First-principles data

Crystal & Space group & Theory & Atomic volume [Å^3/atom] & experiment \\
\hline
strontium yttrium cobalt oxide SrYCo2O6 & Imm2, #44 & r²SCAN & 11 & - \\
rubidium cobalt manganese sulfide Rb2CoMn2S4 & C222, #21 & r²SCAN & 24 & - \\
rubidium copper fluoride Rb7CuF9 & P4/mmm, #123 & r²SCAN & 20 & - \\
delafossite LaCuO2 & R-3m & r2SCAN+rVV10 & 18 & volume = 18.10 Å³/atom (diffraction) \\
hexagonal potassium bismuthide & P6_3/mmc, #194 & HSE06 & 46 & volume = 45.17 Å³/atom (diffraction) \\
LiBiP2O7 & C2, #5 & r²SCAN & 12 & - \\
calcium platinum iodide Ca6PtI10 & P-1, #2 & r2SCAN+rVV10 & 38 & - \\
Lu2PH3 & P-3m1, #164 & r²SCAN & 12 & - \\
scandium gallium oxide Sc3GaO6 & Pna2_1, #33 & HSE06 & 12 & - \\
Ta4NiP & I422 & r²SCAN & 15 & - \\
SnSi7 & I-42m & PBE & 22 & - \\
FeTi4(PO4)6 & R-3, #148 & r2SCAN+U & 13 & - \\